First-principles data

LiMnO$_4$Si [P2$_1$2$_1$2$_1$] (cutoff: 4.4, rate: 1, voltage: 5.05, barrier: 0.27) was studied in PyBaMM, where its energy output of the modelled cell per cathode mass (E/m$_{cathode}$) equals 0 Wh/kg and its gravimetric discharge capacity of the modelled cell (cathode mass basis) equals 0 mAh/g. Within r2SCAN, EuH$_2$ [Pnma] is found to have a maximum on-site magnetic moment of 6.60 Bohr magnetons, a volume magnetization μ$_{0M}$ of 2.04 T and a lowest energy among non-FM spin configurations, referenced to FM of 14 meV per magnetic atom. Within r²SCAN+rVV10, Cl$_2$FOP [Cmc2$_1$] is found to have a mass per unit volume of 2.08 g/cm³ and an E$_{coh}$ per atom of 3.70 eV per atom. Within r2SCAN, Mg3ZnO4 [Pm-3m] is found to have a magnetic moment of 0.00 μB/atom. Within r²SCAN+rVV10, zinc-blende InSb is found to have a mass per unit volume of 5.67 g/cm³, an E$_{hull}$ (compound itself excluded from the hull) of -183 meV per atom and an E$_{coh}$ per atom of 2.92 eV per atom. Experiment gives it a density of 5.775 g/cm³ (cubic, 300 K) and a cohesive energy of 128 kcal/mol (four-coordinate structure). FeLiO$_4$P [Pnma] (cutoff: 4.4, rate: 1, voltage: 3.38, barrier: 0.33) was studied in PyBaMM, where its energy output of the modelled cell per cathode mass (E/m$_{cathode}$) equals 566 Wh/kg, its gravimetric discharge capacity of the modelled cell (cathode mass basis) equals 169 mAh/g and its modelled mean cell discharge voltage equals 3.36 V. wurtzite ZnO [P63mc] was studied in r2SCAN, where its energy of the magnesium compound's zinc blende above its rock salt in r2SCAN equals 302 meV per formula unit and its energy of the host's rock salt above its zinc blende in r2SCAN equals 188 meV per formula unit. rutile GeO$_2$ (density: 18, kelvin: 300, masses: electron 0.27 hole 1.37) was studied in the equilibrium of free and self-trapped holes, where its electron chemical potential at room temperature measured from the top of the valence band equals 0.47 eV and its degree of dopant compensation by native defects equals 99 %. La$_2$MnO$_6$Pd [P2$_1$/c] was studied in r2SCAN, where its atomic volume equals 12.5 A^3/atom. cubic CsGeBr3 [Pm-3m] was studied in r2SCAN, where its magnetic moment equals 0.00 μB/atom. Within r2SCAN, EuH$_3$Li [Pm$\bar{3}$m] is found to have a magnetic moment of 1.40 μB/atom. Within r2SCAN, β-Sn is found to have an atomic volume of 27.6 A^3/atom. Measurements on it find a volume of 27.05 Å³/atom (diffraction). F$_4$Si [I$\bar{4}$3m] (parts: molecules) was studied in r²SCAN+D4, where its volume in r2SCAN+D4 equals 14.76 Å³ per atom, its lattice energy in r2SCAN+D4 equals 40.1 kJ/mol and its lattice energy in r2SCAN+D4, without its dispersion term equals 22.7 kJ/mol. When it is measured, the volume is 15.83 Å³/atom (diffraction). Within r2SCAN, LiMnPO4 [Pna21] is found to have a maximum on-site magnetic moment of 4.06 Bohr magnetons, a volume magnetization μ$_{0M}$ of 0.00 T and a lowest energy among non-FM spin configurations, referenced to FM of -4 meV per magnetic atom. In experiments on LiMnPO4 (olivine, Pnma), the ordered moment is 5.2 μB (for Mn, neutron diffraction). Within r2SCAN, zinc-blende SeZn [F$\bar{4}$3m] is found to have an E$_f$ of -0.85 eV per atom. In experiments on it, the formation enthalpy is -163 kJ/mol. BiPb$_3$ [Pm$\bar{3}$m] was studied in r2SCAN, where its E$_f$ equals 0.03 eV per atom. wurtzite SZn (lattices: solute 203 host 501, kelvin: 1200) was studied in lattice Monte Carlo, where its solid solubility of the Mg compound in the host equals 6.3 %, its host content of the coexisting rock-salt phase equals 0.3 % and its excess chemical potential μ$_{ex}$ of the solute at infinite dilution, per formula unit equals 300 meV. As$_3$Ga$_4$P [P$\bar{4}$3m] was studied in AMSET in r²SCAN, where its electron mobility at room temperature equals 4633 cm² V⁻¹ s⁻¹ and its μ$_p$(300 K) equals 212 cm² V⁻¹ s⁻¹. As measured, GaP0.25As0.75 (alloy, F-43m) has an electron mobility of 2500 cm²/(V s) (single crystal, film, 1.5e+17 carriers per cm³, 300 K, epitaxial, n-type, Se, Te or Sn doped). Within r2SCAN, Al$_3$GaN$_4$ [I$\bar{4}$2m] is found to have an atomic volume of 10.7 A^3/atom. Within r²SCAN+rVV10, zinc-blende AsIn [F$\bar{4}$3m] is found to have a magnetic moment of 0.00 μB/atom. perovskite-type NbO$_3$Rb [Amm2] was studied in r2SCAN, where its calculated E$_{gap}$ equals 2.81 eV. EuLiN [P4$_2$/mmc] (valence: 2) was studied in PBEsol, where its on-site Coulomb repulsion U for 4f electrons by the constrained-occupation method equals 6.40 eV. Within r2SCAN, MgO [Fm-3m] is found to have a mass per unit volume of 3.60 g/cm³, an E$_{hull}$ (compound itself excluded from the hull) of -1570 meV per atom and an E$_{coh}$ per atom of 5.25 eV per atom. When it is measured, the density is 3.58 g/cm³ (Irtran 5) and the cohesive energy is 998.57 kJ/mol (298 K).